Computed values

Co8Fe3Pd in P2/m, monoclinic, +2% (010) biaxial strain | DFT-PBE | density of states within about 0.4 eV of the Fermi level: 1.068 states/eV per atom | spin polarisation near the Fermi level: -51.54 % | largest spin moment on one atom: 2.686 μB
BaHf2O6Sr in P4/mmm, tetragonal, +3% (001) biaxial strain | r2SCAN+rVV10 | volume: 14.7 Å³ per atom
GeOs in P213, cubic, +0.8% (111) biaxial strain | PET-OMAD-S+D3(BJ) (machine-learned potential) | energy relative to the unstrained cell: 2.039 meV/atom | mean in-plane stress, positive in tension: 2.944 GPa
CsF6NiZn in Imma, orthorhombic | PBE+U | largest spin moment on one atom: 2.300 μB
Sb4ScY in Amm2, orthorhombic | DFT-PBE | density of states within about 0.2 eV of the Fermi level: 0.539 states/eV per atom
Ba2NbO6Ru in P4/mmm, tetragonal, P = 7.5 GPa | DFT-r2SCAN | magnetic moment: 0.12 μB per atom
vanadium monoboride in Fm-3m, cubic | DFT-PBEsol | density of states within about 0.2 eV of the Fermi level: 0.268 states/eV per atom | mean Fermi velocity: 4.419 10⁵ m/s | shear modulus (Hill average): 151.9 GPa | Young's modulus (Hill average): 378.5 GPa | elastic constant C11: 592.8 GPa | elastic constant C12: 76.55 GPa
La2ScYO6 in P21/c | DFT-r2SCAN | shear modulus (Hill average): 72.89 GPa | Young's modulus (Hill average): 189.2 GPa
CsCl-type CsBr in Pm-3m, +2.4% biaxial strain in the (110) plane | HSE06@PBE | calculated band gap: 5.58 eV; vs observed: unstrained CsBr (Pm-3m): band gap 7.3 eV
Al2BiLaO6 in P-3m1, trigonal, with the lattice vectors of LaLuAl2O6 | revPBE | calculated band gap: 2.26 eV
H4Li3Na in Pmmm, orthorhombic, +1.5% (100) biaxial strain | DFT-PBE (remark: without LO-TO splitting) | highest zone-center phonon: 1080 cm⁻¹
SeTe3W2 in P3m1, trigonal, P3m1-ordered, unlike-pair fraction 20% | PET-OMat-S+D3(BJ) (machine-learned potential) | volume: 23.3 Å³ per atom
S5Se3W4 in Pm, monoclinic | r2SCAN+D3(BJ) | volume: 19.0 Å³ per atom
Cl4MgZn in Cmmm, orthorhombic | PBE+D3 | electron effective mass: 0.35 electron masses
Ca2GeNi2 in Fdd2, orthorhombic | DFT-PBE | volume: 19.4 Å³ per atom
LiS2Sc in R-3m, rhombohedral, -1% (0001) biaxial strain | DFT-r2SCAN | energy relative to the unstrained cell: 1.834 meV/atom | mean in-plane stress, positive in tension: -1.671 GPa
scandium(I) chloride in R-3m, rhombohedral | vdW-DF-C09 | volume: 22.4 Å³ per atom
cubic titanium(II) hydride, +2.4% uniaxial deformation along [111] | DFT-PBEsol | lowest optical phonon at the zone centre (negative if imaginary): 1099 cm⁻¹
Mo4SSe7 in Pm, monoclinic, -1.5% (001) biaxial strain | PBE+D3(BJ) | volume: 19.0 Å³ per atom
cubic barium metastannate, [110] axis strained by +1.5%, remaining dimensions unchanged | DFT-PBE | calculated smallest direct gap: 0.867 eV; vs observed: unstrained BaSnO3 (cubic perovskite, Pm-3m): smallest direct gap 3.57 eV (single crystal, 300 K, STEM-EELS)
cubic Ba2BiO6Ta in Fm-3m, cubic, +2% uniaxial deformation along [111] | DFT-PBE | electron effective mass: 0.58 electron masses
ReSSe in R3m, rhombohedral, with the lattice vectors of HfSSe | rev-vdW-DF2 | elastic constant C13: -4.60 GPa | elastic constant C33: 1.79 GPa | elastic constant C44: 9.89 GPa | Poisson's ratio (Hill average): 0.280
NbTaC2 in P4/mmm | optB86b-vdW | volume: 11.2 Å³ per atom
TiTa2Nb3N6 in P3m1 | DFT-r2SCAN | calculated band gap: 0.00 eV
Ag4GdLaSn4 in P4mm, tetragonal, +1% (110) biaxial strain | DFT-PBEsol | largest spin moment on one atom: 6.746 μB | energy relative to the unstrained cell: 1.615 meV/atom | mean in-plane stress, positive in tension: 1.227 GPa
N2RuZr in R-3m, rhombohedral, +2.4% shear, axes [0001] and [1-100] | BLYP | lowest optical phonon at the zone centre (negative if imaginary): -33.93 cm⁻¹
Cd2MgTe4Zn in Cm, monoclinic, +3% shear, axes [100] and [010] | DFT-r2SCAN | electron effective mass: 0.13 electron masses
AgOScSe in Pmm2, orthorhombic, P = 2 GPa | PBE+D3(BJ) | density of states within about 0.2 eV of the Fermi level: 0.274 states/eV per atom
GaIn3Se3Te in P3m1, trigonal, +1.5% shear, axes [11-20] and [1-100] | PBE+D3(BJ) | energy relative to the unstrained cell: 0.451 meV/atom | shear stress: 0.325 GPa
rock-salt ErSb in Fm-3m, -1% biaxial strain in the (111) plane | RPBE | magnetic moment: 1.36 μB per atom
CHfNZr in P4/mmm, tetragonal | DFT (LDA) | density of states within about 0.2 eV of the Fermi level: 0.237 states/eV per atom | mean Fermi velocity: 8.444 10⁵ m/s
Al5CuSe8 in F-43m, cubic | DFT-r2SCAN | formation energy: -0.91 eV per atom